Simulation summary

Li6PtPb2 (P-62m) was studied in MACE-MPA-0 (machine-learned potential), where its atomic volume equals 19 Å^3/atom.

CdZn₅Te₆ (P3m1) was studied in PW91, where its atomic volume equals 31 Å^3/atom.

CaTi2S4 (Imma) was studied in PBEsol, where its atomic volume equals 21 Å^3/atom.

MnFe₃B₄ (Pm) ((001)-plane biaxial strain: +2%) was studied in PBEsol, where its atomic volume equals 8 Å^3/atom.

Within GFN1-xTB (tight binding), NbTi₃C₄ (Pmmm) ((001)-plane biaxial strain: -2.4%) is found to have an atomic volume of 9 Å^3/atom.

Within MACE-MPA-0 (machine-learned potential), Ti₂ZrMoGe₄ (C2/m) is found to have an atomic volume of 18 Å^3/atom.

MgZn₂O₃ (P3m1) was studied in PBEsol, where its atomic volume equals 12 Å^3/atom.

Within r2SCAN, Se (C2/m) (at p = 1 GPa) is found to have an atomic volume of 23 Å^3/atom. As measured, Se (P21/c) at ambient pressure has a volume of 29.81 Å³/atom (299 K, diffraction).

Within vdW-DF-C09, KLaTi₂O₆ (Amm2) ((001)-plane biaxial strain: +1%) is found to have an atomic volume of 12 Å^3/atom.

Within PBEsol, GeSi3O8 (Pmmm) (-0.5% uniaxial strain along [001]) is found to have an atomic volume of 8 Å^3/atom.

Within LDA, WGeSi (Cmcm) ([100] axis strained uniaxially by +0.8%) is found to have an atomic volume of 14 Å^3/atom.

LiCuMn₂O₄ (P1̄) was studied in PBE, where its atomic volume equals 12 Å^3/atom.

Cd4SSe2Te (Pm) (-2% biaxial strain in the (001) plane) was studied in r2SCAN, where its atomic volume equals 29 Å^3/atom.

LaAu (Cmcm) ((001)-plane biaxial strain: -0.5%) was studied in PET-OMat-S (machine-learned potential), where its atomic volume equals 28 Å^3/atom.

ordered ZnS₀.₂₅Se₀.₇₅ (Cc) was studied in PBEsol (remark: doubtful: it relaxed to a cell whose proportions differ from the given one's by over 8%), where its atomic volume equals 22 Å^3/atom.

Within LAK, SnGeSi₂O₈ (Cmm2) ((001)-plane biaxial strain: -2%) is found to have an atomic volume of 9 Å^3/atom.

Within PBE, Tb2NiAs2 (P63/mmc) is found to have an atomic volume of 21 Å^3/atom.

open-framework Si (Si24) was studied in PBE, where its atomic volume equals 22 Å^3/atom. When Si (Fd-3m) is measured, the volume is 20.02 Å³/atom (300 K, diffraction).

NbW₂SnSi₅ (Cm) was studied in PET-OMat-S (machine-learned potential), where its atomic volume equals 15 Å^3/atom.

Sc₃GaAl₂N₆ (Cm) was studied in PBEsol, where its atomic volume equals 12 Å^3/atom.

Within r2SCAN, TaGe (F4̄3m) is found to have an atomic volume of 25 Å^3/atom.

Within PBE, VN (F4̄3m) is found to have an atomic volume of 11 Å^3/atom. In the lab, VN (Fm-3m) shows a volume of 8.82 Å³/atom (293 K, diffraction).

LaBiAl2O6 (P42/mcm) (-3% biaxial strain in the (001) plane) was studied in PET-OMat-S (machine-learned potential), where its atomic volume equals 11 Å^3/atom.

Within PBE, C15 HfNi2 (Fd-3m) is found to have an atomic volume of 14 Å^3/atom. Experimentally, it has a volume of 13.72 Å³/atom (diffraction).